At the r2SCAN meta-GGA level, a (100) film of Fe4Pd4Ni5 (about 9 Å thick (on the ordered crystal's own axes)) shows a net magnetic moment μ of 1.39 μB per atom.

At the r2SCAN+rVV10 level, L10 NiFe shows a net magnetic moment μ of 1.74 μB per atom. Experiment gives Fe0.5Ni0.5 (alloy, Fm-3m) a saturation moment per atom of 1.69 μB (experimental value quoted from Swartzendruber et al.).

At the HSE06 hybrid DFT level, the (11-20) surface plane of rhombohedral RaRhF6 (space group No. 166) (11.4 Å thick layer) shows a net magnetic moment μ of 0.12 μB per atom.

At the r2SCAN meta-GGA level, Fe3Pt (space group R-3m) shows a net magnetic moment μ of 2.27 μB per atom. In the lab, Fe3Pt (Cu3Au type, Pm-3m) shows a saturation moment per atom of 2.24 μB (0 K, ordered state).

At the HSE06 hybrid DFT level, a slab model of the (100) surface of MnNi4Ge (thickness ≈ 11 Å, indices referred to the ordered cell, Pd substituted for the outermost Ni) shows a net magnetic moment μ of 0.92 μB per atom.

At the GGA-PBEsol level, the (110) surface of Co3Cu (space group P4/mmm) (5.2 Å film) shows a net magnetic moment μ of 1.31 μB per atom.

According to PBEsol+U, rhombohedral InNiO3 (space group No. 161) has a net magnetic moment μ of 0.20 μB per atom.

At the HSE06 hybrid DFT level, the (111) surface of Rb2OsF6 (space group Fm-3m) (14.9 Å film) shows a net magnetic moment μ of 0.22 μB per atom.

According to HSE06 hybrid DFT, the (110) surface plane of tetragonal Co3PdNi2 (space group No. 123) (7.1 Å thick layer) (remark: doubtful: the cells may be in different spin or electronic states, so their differences needn't come from the stated change) has a net magnetic moment μ of 1.37 μB per atom.

At the v2-sregTM level, the (101) surface of YCoSb2 (space group P4/nmm) (7.8 Å film) shows a net magnetic moment μ of 0.26 μB per atom.

At the GGA-PBEsol level, HfRhCoGa (space group F-43m) shows a net magnetic moment μ of 0.03 μB per atom.

At the PBEsol+SOC level, LiNbO3-type LiUO3 shows a net magnetic moment μ of 0.15 μB per atom.

According to HSE06+D3(BJ), orthorhombic vanadium diselenide (VSe2) (space group No. 64) has a net magnetic moment μ of 0.33 μB per atom.

According to GGA-PBEsol, Mn8Os2SiGe (space group C2/m) (remark: doubtful: it relaxed to a cell whose proportions differ from the given one's by over 8%) has a net magnetic moment μ of 0.17 μB per atom.

At the r2SCAN meta-GGA level, a slab model of the (100) surface of PtZn3 (thickness ~8 Å, Co replacing the outermost Pt atoms) (remark: doubtful) shows a net magnetic moment μ of 0.19 μB per atom.

According to GGA-PBEsol, the (001) surface plane of orthorhombic LaCrS3 (space group No. 62) (13.0 Å thick layer) has a net magnetic moment μ of 0.60 μB per atom.

According to r2SCAN meta-GGA, the (110) surface plane of orthorhombic Fe7Co (space group No. 69) (9.9 Å thick layer) has a net magnetic moment μ of 2.69 μB per atom.

At the r2SCAN meta-GGA level, tetragonal IrFe4Ru4 (space group No. 139) shows a net magnetic moment μ of 1.24 μB per atom.

According to HSE06 hybrid DFT, the (10-10) surface plane of trigonal Ti3Pd4In2 (space group No. 164) (15.4 Å thick layer) has a net magnetic moment μ of 0.28 μB per atom.

According to BEEF-vdW, the (11-20) surface of CoNi2Cu (space group R-3m) (3.7 Å film) has a net magnetic moment μ of 0.80 μB per atom.

At the HSE06 hybrid DFT level, a slab model of the (001) surface of NbV2Ga2 (~10 Å thick ({110} of the parent tetragonal lattice)) shows a net magnetic moment μ of 0.63 μB per atom.

According to GGA-PBEsol, the (10-10) surface plane of hexagonal TaFeGe (space group No. 189) (21.4 Å thick layer) has a net magnetic moment μ of 0.13 μB per atom.

According to HSE06 hybrid DFT, monoclinic Mn4OsSi (space group No. 10) has a net magnetic moment μ of 2.46 μB per atom.

According to GGA-PBEsol, the (100) surface plane of orthorhombic UFe2CSi (space group No. 63) (5.5 Å thick layer) (remark: doubtful) has a net magnetic moment μ of 0.42 μB per atom.